LDA run on MoRu3 (P63/mmc), (0001) surface, 8.6 Å film finished: average distance from each atom to its closest neighbor = 2.528 Å, separation of the film's two opposite outermost atomic planes = 6.302 Å, shortest interatomic contact = 2.519 Å
LDA run on (110) Mn₂ZnAl surface (P4/mmm), t_film = 5.7 Å finished: magnetic moment = 1.37 μB per atom
HSE06@PBE run on MgZn₂Te₃ (Pmm2) finished: theoretical largest eigenvalue gap in the neighborhood of the Fermi level = 2.138 eV, theoretical HOMO-LUMO gap = 2.138 eV
PET-OMAD-S (machine-learned potential) run on ordered AlSb₀.₇₅As₀.₂₅ (P-43m) finished: G_Hill = 30.52 GPa, aggregate Young's modulus Y (VRH) = 77.16 GPa, highest zone-center phonon frequency of the computed cell = 349.3 cm-1, formation energy referenced to the F-43m phases of AlSb and AlAs = 17.43 meV/atom
PBEsol run on WTiNbVO8 (Pm) finished: mean separation ⟨d⟩ between vanadium and its 6 closest neighbors = 1.962 Å, mean separation ⟨d⟩ between niobium and its 6 closest neighbors = 2.033 Å
PBEsol run on (100) ordered W₀.₅Mo₀.₅ surface (Cmmm), t_film = 11.1 Å finished: workfunction = 4.13 eV
r2SCAN run on Cd₃BeS₂Se₂ (Cmm2) finished: cell length a = 8.069 Å, lattice parameter b = 8.197 Å, lattice constant c = 5.744 Å
r²SCAN+D3(BJ) run on ilmenite-type LiTaO3 (R-3) finished: atomic volume = 11.0 A^3/atom [experiment: LiTaO3 (R3c): volume = 10.57 Å³/atom (293 K, diffraction)]
PBEsol run on PbSnS2 (R-3m), (10-10) surface, 8.3 Å film finished: average distance from each atom to its closest neighbor = 2.664 Å, separation of the film's two opposite outermost atomic planes = 6.861 Å, shortest interatomic contact = 2.527 Å
LDA run on Ga5P2As3 (R3m), (11-20) surface, 6.0 Å film finished: conduction band minimum below the vacuum level = 4.92 eV
r2SCAN run on gamma-TiCu (P4/nmm), (110) surface, 8.8 Å film finished: workfunction = 4.44 eV
PBEsol run on GaAl4As4Sb (R3m), (11-20) surface, 8.2 Å film finished: average distance from each atom to its closest neighbor = 2.457 Å, separation of the film's two opposite outermost atomic planes = 7.254 Å, shortest interatomic contact = 2.426 Å